* Mo1 Ru3 Si3 Zr2 (Amm2), +2% axial strain in the [100] direction: PET-OMat-S (machine-learned potential) strain energy 2.934 meV/atom, uniaxial normal stress (compression negative) 3.043 GPa
* Al4 Ga1 P5 (I-4m2), +0.5% biaxial strain parallel to (001): AM05 strain energy 0.416 meV/atom, half-trace of the in-plane stress tensor (compression negative) 0.635 GPa
* AgCu2Sn (Amm2), -0.75% biaxial strain in the (100) plane: PET-MAD-S 1.6 (machine-learned potential) strain energy 0.790 meV/atom, half-trace of the in-plane stress tensor (compression negative) -1.047 GPa
* O2 Si1 (P6322), -0.75% biaxial strain parallel to (11-20): PBE+D3 calculated minimum direct band gap 5.514 eV; vs observed: unstrained O2 Si1 (P42/mnm): optical gap 8.75 eV (single crystal, 290 K, optical absorption threshold)
* Fe1 Mn1 Ni2 (Pmmm), -1% biaxial strain parallel to (001): LDA (VWN) total magnetic moment per atom 0.0 μB/atom
* Cr1 Ni1 O4 (Cmcm), uniaxially strained by +1% along [100], zero transverse strain: DFT (r2SCAN) mean nearest-neighbour distance 1.715 Å, shortest Ni nearest-neighbour distance 1.976 Å, first-shell Ni bond distance (max.) 2.044 Å
* fluorite-type NiSi2, uniaxially strained by -2.4% along [001], zero transverse strain: GFN1-xTB (tight binding) (remark: without LO-TO splitting) highest optical phonon frequency at Γ 235 cm^-1
* Ge5 Si7 (Cm): DFT (PBE) hole conductivity effective mass (directional harmonic mean) 0.140 m_e
* K2LaYTe4 (C2/m): DFT (PBEsol) calculated band-gap energy 1.3 eV
* Er2 Eu1 Ga3 Ru2 (Cmcm): PBE+U mean atomic volume 21 Å³ per atom
* BaSnF6 (R-3), -0.75% biaxial strain in the (0001) plane: mBJ conduction-band effective mass 0.95 m_e
* RhCuAl6 (P-6m2), at 2.5 GPa: DFT (PBEsol) mean atomic volume 15 Å³ per atom